Compound, Symmetry, System, measured, Theory, Remark, Result
tungsten selenide (WSe3), Pm-3m, -, -, PET-MAD-S 1.6 (machine-learned potential), -, volume 29.2 Å³ per atom
Fe3Ni5Pt8 intermetallic, Amm2, -, -, r2SCAN, -, net moment 1.05 μB per atom
IrCu2NiAl4 intermetallic, Pmm2, -, -, r2SCAN, -, density of states within about 0.2 eV of the Fermi level 0.296 states/eV per atom
calcium nickel chloride (CaNiCl5), C2/c, -, -, PBE, -, largest spin moment on one atom 0.178 μB
FePd intermetallic, R-3m, -, "Fe0.5Pd0.5 (alloy, Fm-3m): saturation moment per atom 1.586 μB", PBEsol, -, net moment 1.60 μB per atom
gallium aluminum arsenide (Ga3AlAs4), P3m1, -, "Ga0.75Al0.25As (alloy, F-43m): band gap 1.81 eV (film, 300 K, direct, reflectivity)", WC, -, calculated band gap 0.53 eV
calcium aluminum titanium oxide (CaAl2TiO6), P4/mmm, -, -, MACE-MPA-0 (machine-learned potential), -, bulk modulus 187 GPa
Ti2Mo2CN, I-4m2, -, -, PBEsol, -, lattice constant a 4.200 Å; lattice constant c 8.424 Å; density 7.010 g/cm³; mean distance to the nearest neighbour 2.015 Å
TaW2SnSe3S5, P3m1, -, -, PBE+D3(BJ), -, lattice constant a 3.315 Å; shortest distance from W to its first shell of neighbours 2.432 Å; longest distance from W to its first shell of neighbours 2.550 Å
LiPdGa2 intermetallic, Fm-3m, (001)-plane biaxial strain: +1.6%, unstrained LiPdGa2 (Fm-3m): volume 13.87 Å³/atom (diffraction), PBEsol, -, volume 14.3 Å³ per atom
FeCoPtPd, Pmmm, -, -, EAM (force field), without LO-TO splitting, top optical phonon 254 cm⁻¹
rock-salt SnTe, -, -, "shear modulus 20.8 GPa (isotropic average of measured elastic constants), Young's modulus 51.2 GPa (ultrasonic pulse echo), C11 112.5 GPa (298 K), C12 7.5 GPa (298 K), C44 9.7 GPa (rock salt, 293 K), Poisson's ratio 0.267 (isotropic average of measured elastic constants)", PBEsol, -, shear modulus (Hill average) 31.00 GPa; Young's modulus (Hill average) 76.34 GPa; elastic constant C11 137.9 GPa; elastic constant C12 2.11 GPa; elastic constant C44 17.20 GPa; Poisson's ratio (Hill average) 0.231